Calculated properties

## Na6MgSn2 [C2/m]
PBEsol results
theoretical bandgap energy: 0.0 eV

## monoclinic Y$_{2}$Pd$_{2}$Cu$_{3}$(100) slab [C2/m], 8.9 Å thick layer
PBEsol results
surface energy per unit area: 1.4 J m⁻²

## monoclinic V$_{2}$IrTe$_{6}$(010) slab [C2/m], 5.9 Å thick layer
r2SCAN results
surface energy per unit area: 0.8 J m⁻²

## orthorhombic MgTa$_{2}$N$_{4}$ [Cmcm], O$_{\mathrm{N}}$ (next to 2 Mg and 2 Ta), 1/24 substitution
HSE06 results
theoretical widest band gap in the vicinity of the Fermi level: 0.929 eV
theoretical ε(lowest unoccupied) − ε(highest occupied): 0.000 eV

## orthorhombic RbTbZnTe$_{3}$ [Cmcm], neutral Vac$_{\mathrm{Zn}}$, 36-atom supercell, referenced to the pure elements
PET-OMat-S (machine-learned potential) results
remark: not the ground state
formation energy: 2.1 eV

## monoclinic Ge$_{2}$PtS$_{2}$Te$_{2}$ [C2/m], 2D form, 3-layer stack
HSE06+D3 results
theoretical bandgap energy: 0.9 eV

## monoclinic HgPb$_{2}$Br$_{4}$(001) slab [C2/m], 21.7 Å thick layer
r2SCAN results
conduction band minimum below the vacuum level: 4.4 eV

## tetragonal CrFe$_{5}$Al$_{4}$(101) slab [P4/mmm], 11.0 Å thick layer
PBEsol results
remark: doubtful
average DOS within approximately ±0.2 eV of the Fermi level: 0.936 states/eV per atom
spin polarization near the Fermi level: -21.93 %
maximum atom-resolved spin moment: 2.683 μ_B

## BaAu2SnSb [I-4m2], neutral Sn vacancy, 25-atom cell, from the pure elements
HSE06 results
remark: doubtful: it includes the strain energy of another functional's geometry
formation energy: 0.4 eV

## Ba2Mg6Ge3 [P-62m]
PBEsol results
atomic volume: 26 Å3/atom

## Ba3Cu2O5, (010) film, about 8 Å thick (on the ordered crystal's own axes), with Ca for the outermost Ba
HSEsol results
maximum atom-resolved spin moment: 0.399 μ_B

## orthorhombic CsK$_{2}$Br$_{3}$(010) slab [Immm], 3.4 Å thick layer
PBEsol+D3(BJ) results
conduction band minimum below the vacuum level: 1.5 eV

## monoclinic Pd$_{4}$Au$_{2}$Cu$_{5}$(100) slab [C2/m], 6.4 Å thick layer
optB88-vdW results
remark: doubtful
average DOS within approximately ±0.2 eV of the Fermi level: 0.443 states/eV per atom

## monoclinic In$_{2}$Al$_{3}$N$_{5}$ [C2], neutral Vac$_{\mathrm{N}}$ (next to 2 Al and 2 In), 30-atom supercell, referenced to the pure elements
HSE06 results
remark: doubtful: it includes the strain energy of another functional's geometry
formation energy: 3.7 eV

## monoclinic LaRhSi$_{2}$ [P2$_{1}$/m], neutral Vac$_{\mathrm{La}}$, 32-atom supercell, referenced to the pure elements
r2SCAN results
formation energy: 3.9 eV

## trigonal GaAlB$_{2}$N$_{4}$ [P3m1], Pb$_{\mathrm{Ga}}$ (site 2 of 2), 12.5% Pb doping
PBEsol results
net spin magnetic moment per cell: 0.997 μ_B
maximum atom-resolved spin moment: 0.269 μ_B

## tetragonal AgCu$_{2}$PSe$_{4}$(100) slab [I$\bar{4}$2m], 14.3 Å thick layer
N12-SX results
theoretical smallest valence-to-conduction band gap at the same k-point: 1.828 eV

## tetragonal Rb$_{2}$VF$_{4}$ [I4/mmm], Ba$_{\mathrm{Rb}}$, 1/8 substitution
r2SCAN results
lattice parameter a: 4.191 Å
c-axis lattice parameter: 14.07 Å
average distance from the dopant site to its 9 nearest neighbors: 2.779 Å
atomic volume change ΔΩ/Ω$_{0}$: 3.326 %

## monoclinic Ti$_{5}$Co$_{6}$Ni [C2/m], neutral Ti$_{\mathrm{Co}}$ (next to 5 Co, 1 Ni and 7 Ti), 24-atom supercell, referenced to the pure elements
GAM results
remark: doubtful: it includes the strain energy of another functional's geometry
formation energy: 1.3 eV

## monoclinic In$_{2}$Al$_{5}$P$_{3}$Sb$_{4}$ [Cm], neutral Al$_{\mathrm{P}}$ (next to 1 Al and 3 In), 42 atoms per supercell
r2SCAN results
remark: doubtful: the moment doesn't fit the electron count, so bands are partly filled on this k-mesh
net spin magnetic moment per cell: 0.889 μ_B
maximum atom-resolved spin moment: 0.146 μ_B

## orthorhombic BeZnSe$_{2}$(110) slab [Pmn2$_{1}$], 10.2 Å thick layer
HSEsol results
IP: 5.9 eV

## tetragonal Mg$_{2}$YPd$_{5}$ [I4/mmm]
r2SCAN results
lattice parameter a: 4.202 Å
c-axis lattice parameter: 14.90 Å

## monoclinic SnSi$_{2}$Ge$_{3}$ [P2$_{1}$], Nb$_{\mathrm{Sn}}$, 1/4 substitution
MS-PBEl results
remark: doubtful: it includes the strain energy of another functional's geometry
substitution energy: 2.6 eV

## tetragonal InAl$_{2}$NP$_{2}$(100) slab [I$\bar{4}$m2], 7.5 Å thick layer
TASK results
conduction band minimum below the vacuum level: 3.3 eV

## rhombohedral ZnAlAsS(11$\bar{2}$0) slab [R3m], 5.9 Å thick layer
N12 results
theoretical bandgap energy: 1.2 eV

## trigonal Mg$_{6}$Pd$_{2}$Zn(11$\bar{2}$0) slab [P$\bar{3}$m1], 9.2 Å thick layer
HSE06 results
theoretical bandgap energy: 0.0 eV

## monoclinic potassium octahydridotriborate [P2$_{1}$/m], C$_{\mathrm{B}}$ (4-fold site), 1/12 substitution
HSE06 results
theoretical widest band gap in the vicinity of the Fermi level: 2.842 eV
theoretical ε(lowest unoccupied) − ε(highest occupied): 2.842 eV
net spin magnetic moment per cell: 1 μ_B
maximum atom-resolved spin moment: 0.257 μ_B

## trigonal Pt$_{7}$Au$_{2}$(10$\bar{1}$0) slab [P$\bar{3}$1m], 8.4 Å thick layer
WC results
average DOS within approximately ±0.2 eV of the Fermi level: 1.583 states/eV per atom

## rhombohedral FeRh$_{4}$Si$_{2}$ [R$\bar{3}$m], Ni$_{\mathrm{Fe}}$, 1/4 substitution
PET-OMat-S (machine-learned potential) results
substitution energy: 0.0 eV

## triclinic Zr$_{7}$C$_{2}$N$_{5}$ [P$\bar{1}$], neutral H$_{\mathrm{i}}$, 28 atoms per supercell
r2SCAN+SOC results
average DOS within approximately ±0.4 eV of the Fermi level: 0.280 states/eV per atom

## hexagonal YZn$_{2}$Ga(10$\bar{1}$0) slab [P6$_{3}$/mmc], 7.4 Å thick layer
HSE06 results
theoretical bandgap energy: 0.0 eV

## manganese(II) aluminate spinel
HSE06 results
remark: not the ground state; doubtful: two programs disagree under PBEsol
compression modulus: 202 GPa
observed: bulk modulus 200 GPa (single crystal, Brillouin scattering)